First-principles data

* Pd5In2Ge (Pbam), Zn substituting for In, 1 in 8: GGA-PBEsol N(E) within ~0.4 eV of E_F 0.373 states/eV per atom
* Ti3Si2 (P4/mbm), W substituting for Ti (4-fold site), 1 in 18: r²SCAN+rVV10 N(E) within ~0.4 eV of E_F 0.649 states/eV per atom
* CoPd (P3m1): vdW-DF-cx N(E) within ~0.4 eV of E_F 1.077 states/eV per atom, spin polarisation in the vicinity of the Fermi level -47.78 %, maximum site-projected spin moment 1.796 μB [experimental value: Co0.5Pd0.5 (alloy, Fm-3m): ordered moment = 1.97 μB (for Co, magnetic diffuse neutron scattering)]
* Ca₂MgAsSb (Cmc2₁), substitutional scandium on the calcium site (9-fold site), 1 in 12: HSE06 hybrid DFT substitution energy E_sub 1.17 eV